Calculated properties

compound & space group & system & method & volume per atom [Å3/atom] & experiment \\
\hline
Ta$_{3}$Hf$_{2}$Nb$_{3}$C$_{8}$ & P2/m & - & MACE-MPA-0 (machine-learned potential) & 11.6 & - \\
IrFeLaSi$_{2}$ & I$\bar{4}$m2 & - & r²SCAN & 17.0 & - \\
ScAgMo2O8 & P-3m1 & - & PET-MAD-S 1.6+D3(BJ) (machine-learned potential) & 15.4 & - \\
Mn$_{2}$VGe & P4/mmm & biaxially strained by +1.2% in the (100) plane & GGA-PBEsol & 11.7 & - \\
CS$_{2}$ & P4$_{2}$/mnm & P = 4 GPa & r2SCAN+rVV10 & 20.1 & - \\
AlCo$_{2}$Mn$_{2}$Ti$_{2}$Ge & P$\bar{4}$m2 & - & GGA-PBEsol & 12.0 & - \\
Sr3Sc4O9 & R3 & - & HSE06 & 13.7 & - \\
Ru6CoNi & Pm-3 & - & SevenNet-l3i5 (machine-learned potential) & 13.3 & - \\
Ga$_{4}$InP$_{4}$Sb & Imm2 & biaxially strained by -2% in the (001) plane & HSE06 & 22.3 & - \\
CrRuSb$_{2}$ & Pmc2$_{1}$ & - & GGA-PBEsol & 18.4 & - \\
SiC & P3m1 & -1% [1$\bar{1}$00] uniaxial strain & GGA-PBEsol & 10.3 & unstrained SiC (24-layer polytype, R3m): volume = 10.37 Å³/atom (diffraction) \\
Sn$_{3}$S$_{2}$Se$_{2}$Te$_{2}$ & P$\bar{3}$m1 & P3m1 site ordering, fraction of unlike pairs = 17% & r2SCAN+D3(BJ) & 27.1 & - \\
Cr$_{2}$InNaO$_{8}$ & C2/m & - & r²SCAN & 14.3 & - \\
Zn$_{3}$Pt$_{5}$ & Cmmm & -2% [001] uniaxial strain & r²SCAN & 14.5 & - \\
Zn$_{3}$S$_{2}$Se & P6$_{3}$mc & P = 8 GPa & Stillinger-Weber (force field) & 19.4 & - \\
MoBa$_{3}$N$_{3}$ & Cmcm & - & r²SCAN & 22.4 & - \\